* orthorhombic Al₆NP₅ in C222: GFN1-xTB (tight binding) elastic Debye temperature θD 486.9 K
* cubic TiPbO₃ in Pm3̄m, started as Pmmm: PBEsol elastic Debye temperature θD 497.5 K; vs measured: TiPbO3 (P4mm): Debye temperature = 337 K (polycrystal, calorimetric, specific heat)
* trigonal Mg₃HgS₂Se₂ in P3m1: PBEsol elastic Debye temperature θD 224.2 K
* MnFe2 in P-3m1: LDA elastic Debye temperature θD 674.4 K